DFT results

* FeSn2 (Fmmm): SevenNet-l3i5 (machine-learned potential) formation energy from the elements 0.02 eV atom⁻¹
* n = 2 Ruddlesden–Popper Sr3Ti2O7, biaxially strained by +1.6% in the (001) plane: DFT-r2SCAN lowest ω_opt(Γ) (< 0 if imaginary) -104.6 cm⁻¹, average high-frequency dielectric constant 4.889, isotropically averaged refractive index n(λ → ∞) 2.211, birefringence Δn (n_e − n_o) -0.029; vs experiment: unstrained Sr3Ti2O7 (I4/mmm): electronic permittivity 4.7 (powder, infrared reflectivity fit)
* MnO (P63mc): MACE-MPA-0 (machine-learned potential) (remark: not the ground state) average volume per atom 14.4 Å³/atom; vs experiment: MnO (Fm-3m): volume 10.99 Å³/atom (diffraction)
* BaCa2PSb (P4mm): PET-MAD-S 1.6 (machine-learned potential) formation energy from the elements -1.24 eV atom⁻¹
* Sn2SiS2Se4 (P3m1), P = 3 GPa: r2SCAN+D3(BJ) (remark: without LO-TO splitting) highest-frequency Γ mode without LO–TO splitting 463 cm⁻¹
* ordered Ge0.5Sn0.5TaC (I-4m2): DFT-HSE06 (remark: without LO-TO splitting) highest-frequency Γ mode without LO–TO splitting 700 cm⁻¹
* ZnMn4S2Te3 (R3m): DFT-r2SCAN density 4.448 g/cc, avg. NN distance r_NN 2.533 Å, cell length a 4.249 Å, unit cell dimension c 52.43 Å, average distance from the Mn site to its 4 nearest neighbors 2.631 Å
* NaAlO2 (I-42d): DFT-r2SCAN calculated energy band gap 4.87 eV
* HfMo3C4 (Cmmm), at the lattice parameters of HfTa3C4: DFT-PBEsol DOS near E_F (about ±0.2 eV) 0.572 states/eV per atom
* Ta5Mo3 (P4/mmm): MACE-MPA-0 (machine-learned potential) G_VRH 71.87 GPa, VRH-averaged elastic modulus E 196.8 GPa, stiffness matrix element C11 417.1 GPa, stiffness matrix element C12 167.1 GPa, stiffness matrix element C13 168.7 GPa, stiffness matrix element C33 418.6 GPa
* HfPtPd2 (I4/mmm): DFT-PBEsol formation energy from the elements -0.89 eV atom⁻¹
* Sc6Sn2N (Fm-3m): LAK formation energy from the elements -0.78 eV atom⁻¹